When Cu$_{4}$Sn [R-3m, rhombohedral] is calculated with PET-OMat-S (machine-learned potential), the second-order elastic constant C$_{44}$ is 15.67 GPa, the ν$_{H}$ is 0.455, the longitudinal wave velocity of the polycrystalline aggregate is 3.563 km/s, the transverse wave speed c$_{T}$ in a polycrystalline solid is 1.021 km/s and the θ$_{D}$ from elastic constants is 140.6 K.
We ran BLYP on pyrite-type PtBi2 [Pa-3] and found that its mean atomic volume is 28.7 Å^3/atom. Experimentally, PtBi2 (Pa-3) has a volume of 25.08 Å³/atom (diffraction).
We ran rMS-RPBEl on Rb$_{3}$AlF$_{6}$ [I4/m, tetragonal] (remark: doubtful: it includes the strain energy of another functional's geometry) and found that its formation energy from the elements is -2.98 eV atom⁻¹.
When TaTiNbW4Cr [R-3m] (R-3m order with 0% unlike pairs) is calculated with OFR2 (remark: doubtful: it includes the strain energy of another functional's geometry), the E − E(R3m ordering) is 0.485 meV per atom.
We ran PBEsol on O3-NaTiO2 [R-3m] and found that its formation energy from the elements is -2.56 eV atom⁻¹.
When Ga2BPAs2 [Imm2] (+2% biaxial strain in the (001) plane) is calculated with PET-OMat-S (machine-learned potential), the mean atomic volume is 19.5 Å^3/atom.
When Co$_{3}$RuNi$_{4}$Si$_{4}$ [P-1, triclinic] (under biaxial strain of -1% in the (100) plane) is calculated with PBEsol, the mean atomic volume is 10.7 Å^3/atom.
When Be2BO3H [R-3c] (+3% biaxial strain in the (0001) plane, other dimensions held) is calculated with r²SCAN+rVV10, the orientationally averaged effective hole mass (harmonic average) is 1.532 m_e, the strain-induced change in total energy is 21.94 meV per atom and the average in-plane stress (σ$_{xx}$ + σ$_{yy}$)/2 (tensile > 0) is 12.12 GPa.
We ran SevenNet-l3i5+D3(BJ) (machine-learned potential) on Cd$_{3}$Bi$_{2}$S$_{2}$Cl$_{8}$ [C2/m, monoclinic] and found that its isotropic shear modulus μ (Hill approximation) is 10.44 GPa, its E$_{Hill}$ is 28.22 GPa, its ν$_{H}$ is 0.351, its longitudinal wave velocity of the polycrystalline aggregate is 3.130 km/s, its transverse wave speed c$_{T}$ in a polycrystalline solid is 1.498 km/s and its θ$_{D}$ from elastic constants is 168.8 K.
When LaCuAg3Si2 [Amm2] (+3% biaxial strain in the (001) plane) is calculated with vdW-DF2, the theoretical energy band gap is 0.00 eV.
We ran PBEsol on Fe3Co4Ge [P4/mmm] and found that its mean atomic volume is 11.1 Å^3/atom.
When Co$_{3}$Sn$_{2}$ [P4/mmm, tetragonal] is calculated with r2SCAN (remark: doubtful), the magnetic moment per atom is 0.80 Bohr magnetons per atom.
When C$_{10}$H$_{8}$Cl$_{2}$CuI$_{2}$N$_{2}$ [P-1, triclinic] (+1% uniaxial strain parallel to [100]) is calculated with rVV10, the magnetic moment per atom is 0.04 Bohr magnetons per atom.
When CuBeSe2 [I-42d] (+1% uniaxial strain along [110]) is calculated with PBEsol, the mean atomic volume is 18.4 Å^3/atom.
We ran HSE06 on HfReS$_{2}$Se$_{2}$ [P-3m1, trigonal] (remark: doubtful: it includes the strain energy of another functional's geometry) and found that its formation energy from the elements is -0.89 eV atom⁻¹.
When YCo$_{2}$Mg$_{3}$ [P6/mmm, hexagonal] is calculated with PBEsol, the bulk modulus B$_{0}$ is 72 GPa.